DFT results

Crystal; Space group; Case; Functional; Remark; Result; measured
CdK2Te2; Ibam; -; PBEsol; -; "directional harmonic mean hole mass ⟨1/m_h*⟩⁻¹ 0.667 m₀; VRH shear modulus G 6.37 GPa; Young's modulus (Voigt–Reuss–Hill average) 16.99 GPa; Voigt-Reuss-Hill Poisson ratio ν_VRH 0.335; longitudinal sound velocity v_l (polycrystalline) 2.541 km s⁻¹"; -
Sr2PtZn3; R-3m; -; r²SCAN+SOC; -; electronic DOS in a window of about ±0.2 eV centered on the Fermi energy 0.566 states/eV per atom; -
Ca2Mg3Pd; R-3m; -; r²SCAN+SOC; doubtful: it includes the strain energy of another functional's geometry; E_f -0.29 eV/atom; -
Br6Cu2Mo; R-3; under biaxial strain of -1.2% in the (0001) plane; rVV10; -; "electronic DOS in a window of about ±0.2 eV centered on the Fermi energy 0.515 states/eV per atom; degree of spin polarisation around E_F 97.75 %; maximum local spin moment 1.787 Bohr magnetons; E_strained − E_unstrained 1.583 meV atom⁻¹; average in-plane normal stress (+ tensile, − compressive) -0.865 GPa"; -
HfTe; P-6m2; at 4 GPa; LDA; -; electronic DOS in a window of about ±0.2 eV centered on the Fermi energy 0.114 states/eV per atom; -
C2SbV4Zn; P-6m2; -; SevenNet-0 (machine-learned potential); -; bulk modulus B_0 135 GPa; -
K2HgSnSSe3; Cm; -; PBEsol; -; lowest zone-centre optic mode frequency (negative when imaginary) 40.09 cm^-1; -
Bi4S3; R-3m; -; SOGGA11; -; electronic DOS in a window of about ±0.4 eV centered on the Fermi energy 0.162 states/eV per atom; -
As4HgIn4Se; R3m; -; PET-MAD-S 1.6 (machine-learned potential); -; "lowest zone-centre optic mode frequency (negative when imaginary) 19.50 cm^-1; average lattice thermal conductivity at 300 K 2.576 W/(m K); phonon thermal conductivity perpendicular to the c-axis at 300 K 3.266 W/(m K); average κ_L at 300 K (isotopically pure) 2.581 W/(m K)"; -
Cu3W; Pm-3m; -; SCAN; -; "electronic DOS in a window of about ±0.2 eV centered on the Fermi energy 1.087 states/eV per atom; avg. Fermi velocity v_F 2.408 10⁵ m/s; degree of spin polarisation around E_F -49.92 %; maximum local spin moment 0.785 Bohr magnetons"; -
ordered Mg0.4Hg0.4Zn0.2S; I-4m2; -; PBE0; -; calculated band gap E_g 2.76 eV; -
CrNi10V; C2/m; -; PET-OMat-S (machine-learned potential); -; "VRH shear modulus G 97.05 GPa; Young's modulus (Voigt–Reuss–Hill average) 250.4 GPa; maximum phonon frequency at Γ (simulation cell) 298.1 cm^-1; energy of mixing ΔE_mix (reference states: CrNi5 and VNi5, both in space group Cmmm) -1.466 meV atom⁻¹; Voigt-Reuss-Hill Poisson ratio ν_VRH 0.290; longitudinal sound velocity v_l (polycrystalline) 6.131 km s⁻¹"; -
delafossite CuLaO2; R-3m; -; PBEsol; -; lowest zone-centre optic mode frequency (negative when imaginary) 112.8 cm^-1; -
ordered In0.25Al0.75P0.5As0.5; R3m; under biaxial strain of +2% in the (0001) plane; r²SCAN; -; "E_strained − E_unstrained 9.414 meV atom⁻¹; average in-plane normal stress (+ tensile, − compressive) 3.189 GPa"; -
pyrite-type lead dioxide; Pa-3; -; MACE-MPA-0 (machine-learned potential); -; average volume per atom 13.6 Å^3/atom; PbO2 (P42/mnm): volume 13.88 Å³/atom (diffraction)
ordered Cs0.5Rb0.5K2TeH; I4/mmm; -4.5% uniaxial strain parallel to [110]; r²SCAN; -; "E_strained − E_unstrained 6.521 meV atom⁻¹; σ_uniaxial (tensile > 0) -1.420 GPa"; -
ordered AuGa0.5Al0.5O2; Pnnm; -; PET-OMAD-S (machine-learned potential); -; "lowest zone-centre optic mode frequency (negative when imaginary) 59.31 cm^-1; average lattice thermal conductivity at 300 K 21.54 W/(m K); average κ_L at 300 K (isotopically pure) 21.64 W/(m K)"; -
BaInN; P4/nmm; -; optB86b-vdW; -; E_f -0.52 eV/atom; -
CoFe3Ni2; C2/m; -; EAM (force field); -; bulk modulus B_0 140 GPa; -
ordered LiBaP0.5As0.5; P-6m2; -; r²SCAN; doubtful; CBM effective mass 0.30 m₀; -
CrPt2; Immm; -; PET-OMat-S (machine-learned potential); not the ground state; lowest zone-centre optic mode frequency (negative when imaginary) 97.41 cm^-1; -
La2LiNbO6; P2_1/c; under biaxial strain of +1% in the (001) plane; HSE06; -; calculated band gap E_g 5.03 eV; -
CNTaV; P-3m1; -; LDA; -; average volume per atom 9.8 Å^3/atom; -
PtTe4Ti; P-3m1; -; r²SCAN+rVV10; -; E_f -0.62 eV/atom; -
LaPt2Cu; Cmmm; -; BEEF-vdW; -; electronic DOS in a window of about ±0.4 eV centered on the Fermi energy 0.254 states/eV per atom; -
Au2CrO2; P-3m1; using the Ag2CrO2 cell parameters; r²SCAN; without LO-TO splitting; ω_max(Γ) 588 cm^-1; -
LuCuAl; P63/mmc; -; HISS+SOC; -; average volume per atom 18.8 Å^3/atom; -
nitrogen; Immm; -; MACE-MPA-0+D3(BJ) (machine-learned potential); doubtful: it relaxed to a cell whose proportions differ from the given one's by over 8%; average volume per atom 23.2 Å^3/atom; -
ordered Cd0.75Hg0.25SbAs0.5P0.5; Cm; -; MACE-MPA-0 (machine-learned potential); -; "S-wave velocity of the polycrystalline material 0.994 km s⁻¹; θ_D from elastic constants 111.4 K"; -
Cd2Pd6V3Zn; Cmmm; -; SevenNet-0 (machine-learned potential); doubtful: it relaxed to a cell whose proportions differ from the given one's by over 8%; E_f -0.30 eV/atom; -
scheelite yttrium niobate; -; -1.5% uniaxial strain parallel to [001]; DD-RSH-CAM+SOC; -; calculated band gap E_g 6.72 eV; unstrained YNbO4 (C2/c): optical gap 4.1 eV (absorbance spectrum)
ordered Cd0.5Hg0.5S; C2; under biaxial strain of +2.4% in the (010) plane; r²SCAN; -; lowest zone-centre optic mode frequency (negative when imaginary) 28.69 cm^-1; -